We ran r²SCAN+rVV10 shifted to the HSE06 gap on C10H18Cl4CuN4 (#2) and found that its refractive index at long wavelengths is 1.68, its electronic permittivity is 2.82, its refractive index at 589 nm is 1.72, its birefringence at long wavelengths is 0.113, its birefringence at 589 nm is 0.128 and its onset of direct absorption at 1 per μm is 2.72 eV.
When In3BiTe2 (#139) is calculated with r²SCAN+rVV10, the electrons per atom (filled shells, Bi 6s) is 1.7, the band centre from the Fermi level (filled shells, Bi 6s) is -10.86 eV, the electrons per atom (filled shells, Bi 6p) is 3.3, the band centre from the Fermi level (filled shells, Bi 6p) is -2.67 eV, the electrons per atom (filled shells, In 5s) is 1.4 and the band centre from the Fermi level (filled shells, In 5s) is -4.95 eV.
We ran r²SCAN on NbGdBa2O6 (#225) and found that its mean electron effective mass is 0.70 electron masses.
When C24H24MnN6O4 (#2) is calculated with r²SCAN+rVV10 shifted to the HSE06 gap, the refractive index at 589 nm (at 45° from c) is 1.62, the refractive index at 589 nm (at 10° from b) is 1.84 and the refractive index at 589 nm (at 44° from a) is 1.87.
When Ag5YBa2S6 (#12) is calculated with r²SCAN, the distance to the next valence band is 0.31 eV.
When Cu3AlSe4 (I-42m) is calculated with r²SCAN, the wavelength (dip in reflectance) is 600 nm and the reflectance (dip in reflectance) is 3 %.
When GeSCl (#8) is calculated with r²SCAN+rVV10, the mean Bader charge (Ge) is 1.24 e, the mean Bader charge (S) is -0.71 e and the mean Bader charge (Cl) is -0.54 e.
We ran r²SCAN+rVV10 on RuY4Te3 (#65) and found that its field gradient Vzz (Ru) is 19.6 ×10²¹ V/m², its field gradient's asymmetry (Ru) is 0.29, its quadrupole coupling size (Ru) is 219 MHz and its highest NQR line (Ru) is 64.5 MHz.
When ZnRu2Sc8 (#44) is calculated with r²SCAN, the volume is 20.5 Å³ per atom.
When Ni9SrP5 (#194) is calculated with r²SCAN, the elastic constant (C11) is 272 GPa, the elastic constant (C12) is 107 GPa, the elastic constant (C13) is 138 GPa, the elastic constant (C33) is 239 GPa and the elastic constant (C44) is 73.4 GPa.
We ran r²SCAN+U on FeBiO3 (#12) and found that its volume is 12.3 Å³ per atom. Experimentally, FeBiO3 (R3c) has a volume of 12.36 Å³/atom (296 K, diffraction).
We ran r²SCAN+rVV10 on Ag3Te2 (#113) and found that its unscreened plasma energy of free electrons is 2.70 eV, its lowest plasmon is 11.26 eV, its sunlight absorbed by an opaque piece is 65 %, its daylight through a 10 nm film is 68 %, its width of hyperbolic range is 0.00 eV and its mean interband ε2 from 800 to 2500 nm is 13.
When Sn3IrLa (#31) is calculated with r²SCAN, the interband ε2 (3 eV) is 17 and the interband ε2 (5 eV) is 9.2.
When ZrLa2N2Te2 (#139) is calculated with r²SCAN, the formation energy is -1.79 eV per atom.
When InTlP2Se6 (#2) is calculated with r²SCAN+rVV10, the volume is 26.6 Å³ per atom. In the lab, it shows a volume of 26.06 Å³/atom (175 K, diffraction).
We ran HSE06 on Cu5Mn2O18P4 (#5) and found that its theoretical band gap is 2.35 eV.